DFT results

When SiPCl in No. 164 is calculated with HSE, the computed least direct gap is 3.38 eV. When CsTaN$_{2}$ in No. 122 is calculated with HSE, the computed least direct gap is 3.32 eV. Experiment gives CsTaN2 (Fd-3m) a band gap of 2.2 eV (powder, diffuse reflectance). When Hg$_{2}$NbCl$_{7}$ in No. 8 is calculated with HSE, the computed least direct gap is 2.34 eV. We ran r²SCAN+D4 on HCl in R-3c and found that its computed least direct gap is 6.20 eV. When Cs$_{3}$Hg$_{2}$Cl$_{7}$ in No. 139 is calculated with HSE, the computed least direct gap is 2.88 eV. We ran HSE on BiThO$_{3}$(IO$_{3}$) in No. 61 and found that its computed least direct gap is 4.18 eV. We ran HSE on NbTeCl$_{3}$ in No. 5 and found that its computed least direct gap is 1.87 eV. When Rb$_{3}$H$_{2}$(OH) in No. 6 is calculated with HSE, the computed least direct gap is 4.45 eV. When LiTeF5 in I4 is calculated with HSE, the computed least direct gap is 7.27 eV. We ran r²SCAN on Li2ZnO2 in P-3m1 (no spin) and found that its computed least direct gap is 4.00 eV. We ran HSE on Na$_{2}$SrZnSb$_{2}$ in No. 31 and found that its computed least direct gap is 1.01 eV. We ran HSE on LiTi$_{6}$Nb$_{3}$O$_{20}$ in No. 35 and found that its computed least direct gap is 3.59 eV. When LaBi$_{3}$S$_{6}$ in No. 11 is calculated with HSE, the computed least direct gap is 2.05 eV and the computed band gap with spin-orbit coupling is 1.31 eV. We ran HSE on MgGeSiO$_{5}$ in No. 15 and found that its computed least direct gap is 6.03 eV and its density is 4.01 g/cm³. We ran r²SCAN on ZnGaON in No. 156 and found that its computed least direct gap is 1.47 eV. When K$_{2}$TcH$_{9}$ in No. 189 is calculated with HSE, the computed least direct gap is 6.12 eV. We ran HSE on Ca2HfS4 in Pbam and found that its computed least direct gap is 2.31 eV. When Cu$_{3}$GaTe$_{2}$I$_{2}$ in No. 115 is calculated with HSE, the computed least direct gap is 1.22 eV, the density is 5.70 g/cm³ and the energy above competing phases is 7 meV/atom. We ran HSE on K$_{16}$O$_{7}$(O$_{2}$) in No. 71 and found that its computed least direct gap is 3.08 eV. We ran r²SCAN+rVV10 on CaPbS2 in R-3m and found that its computed least direct gap is 2.11 eV. We ran HSE on PbMgO$_{3}$ in No. 148 and found that its computed least direct gap is 2.77 eV, its density is 7.68 g/cm³ and its energy above competing phases is 22 meV/atom. We ran HSE on YP2O6F in I212121 and found that its computed least direct gap is 7.41 eV. When NaPb2SbTe4 in Cmmm is calculated with HSE, the computed least direct gap is 1.17 eV. We ran HSE on HgGe(BO3)2 in R-3 and found that its computed least direct gap is 4.11 eV. We ran r²SCAN on MgReN$_{3}$ in No. 9 and found that its computed least direct gap is 2.12 eV. We ran r²SCAN on Zn$_{3}$Al$_{4}$Zr$_{3}$N$_{10}$ in No. 160 and found that its computed least direct gap is 2.32 eV. We ran r²SCAN+rVV10 on NaGaTeS in No. 9 and found that its computed least direct gap is 1.88 eV. We ran HSE on CdIn$_{2}$Te$_{3}$Se in No. 1 and found that its computed least direct gap is 1.64 eV and its computed band gap with spin-orbit coupling is 1.38 eV. We ran HSE on Hg2SnCl6 in I-4 and found that its computed least direct gap is 2.86 eV. We ran HSE on W$_{2}$TcAsSe$_{5}$ in No. 8 and found that its computed least direct gap is 1.65 eV. When Ca$_{2}$PdTiO$_{6}$ in No. 146 is calculated with HSE, the computed least direct gap is 3.44 eV. When potassium pyrosulfate in No. 5 is calculated with HSE, the computed least direct gap is 7.26 eV.